ZrSi3C2Ge2 (P3m1) by PET-OMAD-S (machine-learned potential) → enthalpy of formation 0.02 eV atom⁻¹
TaMo₇ intermetallic (P2/m, No. 10) by EAM (force field) → cell volume per atom 15.9 Å³/atom
cubic perovskite PbSnO₃ by PBEsol → electron effective mass m* 0.22 m_0
KNO3 (R3m), +3% uniaxial strain along [1-100] by PET-OMAD-S+D3(BJ) (machine-learned potential) → cell volume per atom 14.5 Å³/atom; vs experiment: unstrained KNO3 (R3m): volume 15.53 Å³/atom (298 K, diffraction)